compound, space group, system, theory, remark, cell volume per atom [Å^3/atom], lab value
tetragonal Ba₂HfTaO₆, P4/mmm, -, vdW-DF-C09, -, 14.0, -
Mn7LiCu4, Pmm2, -, DFT-PBEsol, doubtful, 11.2, -
tetragonal Y₄ScSb₅, I4/m, -, MACE-MPA-0 (machine-learned potential), -, 29.2, -
orthorhombic MgVO₃, Cmcm, under biaxial strain of -3% in the (010) plane, DFT-PBEsol, -, 13.4, unstrained MgVO3 (Cmmm): volume 13.88 Å³/atom (diffraction)
tetragonal VIrGe, P-42m, -, r2SCAN+D3(BJ), -, 16.3, -
Ti3V2N4, C2/m, at 4 GPa, BLYP, -, 10.4, -
monoclinic CH₃F, P2₁/c, at 4 GPa, DFT (LDA), "doubtful: the cells may differ in a second way, such as a distortion that only some of them made, so their differences needn't come from the stated change", 6.7, -
orthorhombic Pb₂CdSnSe₄, Cmmm, -, PET-MAD-S 1.6 (machine-learned potential), -, 27.5, -